DFT results

tetragonal Ag$_2$ZnPbTe$_4$ (I-42m, no. 121) / r2SCAN+SOC / mean atomic volume: 33.0 Å³/atom
theta-Al$_2$O$_3$, under uniaxial strain of -1.5% in the [010] direction / PBEsol / mean atomic volume: 9.3 Å³/atom [observed: unstrained Al2O3 (C2/m): volume = 9.37 Å³/atom (diffraction)]
tetragonal PtCu$_4$ (I4/m, no. 87) / PET-OMat-S (machine-learned potential) / mean atomic volume: 12.7 Å³/atom
orthorhombic CSe$_2$ (C222$_1$, no. 20) / r2SCAN / mean atomic volume: 21.0 Å³/atom
Au3N (Pm-3m) / r2SCAN / mean atomic volume: 19.6 Å³/atom
trigonal SnSi$_2$CGe$_2$ (P3m1, no. 156) / PBEsol (remark: doubtful: it relaxed to a cell whose proportions differ from the given one's by over 8%) / mean atomic volume: 19.4 Å³/atom
tetragonal Sr$_2$Mn$_2$OSe$_2$F$_2$ (I4/mmm, no. 139), at 12 gigapascals / PBEsol / mean atomic volume: 14.1 Å³/atom
cubic TaNiGa (F-43m, no. 216), (001) in-plane biaxial strain of +1% / PBEsol / mean atomic volume: 15.4 Å³/atom